DFT results

Crystal	Space group	observed	Method	Bulk modulus [GPa]
KPt2In5	Immm, orthorhombic	-	r2SCAN	53
Ag2MgGeTe4	I-42m	-	r2SCAN+rVV10	45
CaCr4C4	I4/m	-	r2SCAN	188
Ag3Al4	R-3m, rhombohedral	-	LDA	109
Li2Ni3F8	C2/m, monoclinic	-	r2SCAN+U	63
Sc3N2S	P6_3/mmc, hexagonal	-	r2SCAN	166
La4GeTe3	Cmmm	-	r2SCAN+rVV10	59
alpha-arsenic tritelluride	-	bulk modulus = 24 GPa (powder, high-pressure X-ray diffraction)	r2SCAN+rVV10	26
Mg3TaRh4	Pmmm, orthorhombic	-	r2SCAN	147
SrPt6As2	Pa-3	-	r2SCAN	164
Dy4MgS7	C2/m, monoclinic	-	r2SCAN+rVV10	78
HgCdTeSe	R3m, rhombohedral	-	r2SCAN+rVV10	48